TiMoCu2 in P-6m2 by r²SCAN → calculated band gap 0.00 eV
vanadium iron antimonide VFeSb in F-43m by PBEsol → volume 15.6 Å³ per atom
zinc-blende LiI by HSE06 → calculated smallest direct gap 5.503 eV [experimental value: LiI (Fm-3m): band gap 6.0 eV]
ZnK4AsP in R3m by r²SCAN (remark: doubtful: it includes the strain energy of another functional's geometry) → energy of formation -0.56 eV per atom
Ag-Cu-In compound Ag2CuIn in P-6m2 by PBE → density of states within about 0.2 eV of the Fermi level 0.271 states/eV per atom, mean Fermi velocity 10.53 10⁵ m/s
zirconium molybdenum nitride ZrMoN in P3m1 by LDA → density of states within about 0.2 eV of the Fermi level 0.310 states/eV per atom, mean Fermi velocity 5.774 10⁵ m/s
YP in Fm-3m by PET-OMAD-S (machine-learned potential) → volume 22.0 Å³ per atom [experimental value: volume 22.69 Å³/atom (diffraction)]
niobium vanadium boride NbVB in P3m1 by r²SCAN → energy of formation -0.24 eV per atom
Ti-Cu-Al compound Ti2CuAl in P4/mmm by PBEsol → resistivity times mean free path, ρλ (in the basal plane) 9.663 10⁻¹⁶ Ω m², resistivity times mean free path, ρλ (along c) 21.94 10⁻¹⁶ Ω m², Poisson's ratio (Hill average) 0.289, longitudinal speed of sound in a polycrystal 6.417 km/s, transverse speed of sound in a polycrystal 3.495 km/s, elastic Debye temperature 473.6 K
Nb-Os compound Nb3Os in Pm-3n, with the lattice vectors of Mo3Os by PBEsol → density of states within about 0.2 eV of the Fermi level 0.617 states/eV per atom
ordered Sc0.75Al0.25N in I4/mmm, +1% equibiaxial strain in (001) by PBEsol → lattice constant a 4.448 Å, lattice constant c 8.646 Å, density 4.230 g/cm³, mean distance to the nearest neighbour 2.137 Å, shortest distance from N to its first shell of neighbours 2.076 Å, longest distance from N to its first shell of neighbours 2.247 Å
WZ AlAs by GW (G₀W₀@PBE) → calculated smallest direct gap 2.595 eV [experimental value: AlAs (F-43m): smallest direct gap 3.1 eV]
galena (PbS) in Fm-3m by PBEsol → mean lattice thermal conductivity at 300 K 2.102 W/(m K), mean lattice thermal conductivity at 300 K with a single isotope of each element 2.105 W/(m K) [experimental value: thermal conductivity 2.3 W/(m K) (galena)]
Hf-Zn compound HfZn2 in Fd-3m, with the lattice vectors of HfW2 by PW91 → density of states within about 0.2 eV of the Fermi level 1.211 states/eV per atom
cadmium lead selenide CdPbSe2 in P-4m2 by PET-MAD-S 1.6 (machine-learned potential) → lowest optical phonon at the zone centre (negative if imaginary) 24.75 cm⁻¹
Nb-W compound NbW2 in I4/mmm by PET-OMAD-S (machine-learned potential) → volume 16.3 Å³ per atom